Calculated properties

- Rh, -2% biaxial strain in the (110) plane: OFR2 volume 13.2 Å³ per atom; vs expt.: unstrained Rh (Fm-3m): volume = 13.75 Å³/atom (diffraction)
- RbReF₆ (space group No. 225): r2SCAN volume 25.7 Å³ per atom